Calculated properties

compound  space group  system  experiment  functional  remark  theoretical largest gap near E$_{F}$ [eV]  theoretical electronic gap between occupied and empty levels [eV]
monoclinic lanthanum tantalate  -  -  -  DFT-HSE06  -  5.097  5.097
Ga$_{2}$In$_{2}$P$_{3}$Sb  P1  -  -  DFT-HSE06  -  0.477  0.477
CaY2SnO6  R3  -  -  DFT-r2SCAN  -  4.258  4.258
La$_{2}$NiO$_{6}$Zn  C2/m  neutral Ni monovacancy (V$_{Ni}$), simulation box of 40 atoms  -  DFT-PBEsol  doubtful: the moment doesn't fit the electron count, so bands are partly filled on this k-mesh  0.864  0.000
calcium tungstate (CaWO$_{4}$)  P2/c  -  -  r2SCAN+D3(BJ)-ATM  -  3.822  3.822
2H-copper aluminum oxide  -  Na at the Cu position (Na$_{Cu}$), with 5.56% sodium  -  DD-RSH-CAM  -  4.320  4.320
ReSeTe  -  neutral Te on the Se site (Te$_{Se}$) (site 2 of 2) in a sheet, simulation box of 36 atoms  -  HSE12s+SOC  -  1.451  1.451
Ba2ZrSnO6  Fm-3m  -  BaZr0.5Sn0.5O3 (alloy, Pm-3m): band gap = 4.2 eV (UV-vis diffuse reflectance at room temperature)  MVS  -  5.192  5.192
Ge$_{2}$MgO$_{7}$Sn  C2  -  -  r2SCAN+D3(BJ)-ATM  -  3.550  3.550
GeO$_{5}$SnSr  C2/c  Pb at the Sn position (Pb$_{Sn}$), 1 out of 4  -  DFT-r2SCAN  -  2.745  2.745
HfPtS$_{2}$Se$_{2}$  P3m1  -  -  HSE06+D3(BJ)  -  0.516  0.516
MgCdS2  P3m1  neutral S vacancy (next to 3 Cd and 1 Mg), 32-atom cell  -  DFT-r2SCAN  -  1.644  1.644